Compound, Space group, System, Functional, Remark, Volume per atom [Å³/atom], experiment
Pt₈Sn, I4/mmm, -0.8% biaxial strain in the (110) plane, DFT-PBEsol, -, 15.4, -
Br₆Tl₂W, Fm-3m, -, DFT-HSE06, -, 31.6, -
N₃P₅Pb₄, R3, -, DFT-r2SCAN, -, 21.7, -
Fe₂Ni, Cmcm, -, PET-OMat-S (machine-learned potential), -, 11.4, -
SrCu2GeS4, I-42m, -, DFT-PBEsol, -, 19.8, SrCu2GeS4 (P32): volume = 20.81 Å³/atom (diffraction)
LiNbO3-type GeO₃Zn, -, -2.4% biaxial strain in the (11-20) plane, DFT (LDA), -, 9.2, -
FeP₂Rb₅, P6₃/mmc, -, DFT-PBE, -, 37.6, -
SrPdAs, P-6m2, -, DFT-r2SCAN, -, 23.8, -
Ag₂GaInSe₄, P-3m1, -, DFT-PBEsol, -, 25.4, -
MoPSb, Cmc2₁, -1.6% biaxial strain in the (100) plane, MACE-MPA-0 (machine-learned potential), -, 17.4, -
Au₃BiNa₂PRb, R3m, -, DFT-PBEsol, -, 25.5, -
Cd3Al2Se6, R3, -, DFT-HSE06, -, 27.9, -
CoNi7B4, Amm2, -1% uniaxial strain along [001], SevenNet-0 (machine-learned potential), -, 8.8, -
cubic KO₃Ta, -, +2% biaxial strain in the (110) plane, WC, -, 13.0, "unstrained KO3Ta (Pm-3m): volume = 12.69 Å³/atom (298 K, diffraction)"
Ta₅V₄, I4/mmm, -, PET-OMat-S (machine-learned potential), -, 16.2, -
AlLaO₃, P2₁/m, -, DFT-r2SCAN, -, 14.1, AlLaO3 (Pm-3m): volume = 11.08 Å³/atom (diffraction)
CsFeH₆MgRb, P3m1, -, DFT-PBEsol, -, 15.4, -
AgNi₄Se₈, F-43m, +2.4% uniaxial strain along [111], DFT-HSE06, -, 20.4, -
IrPt₅, C2/m, at 4 GPa, DFT-HSE06, -, 14.8, -
AgAu₂Sb, Pmmm, -, SevenNet-l3i5 (machine-learned potential), doubtful: it relaxed to a cell whose proportions differ from the given one's by over 8%, 23.0, -
SnCd4Se4Te, R3m, +0.8% biaxial strain in the (0001) plane, DFT-r2SCAN, -, 24.9, -
Au₃C₆KN₆Pt, P312, -, BEEF-vdW, -, 20.2, -
ordered Hg₀.₇₅Zn₀.₂₅Te, Amm2, -, MACE-MPA-0 (machine-learned potential), -, 35.2, -
ordered GaTe₀.₅S₀.₅, P-3m1, +0.8% uniaxial strain along [1-100], BEEF-vdW, -, 28.8, -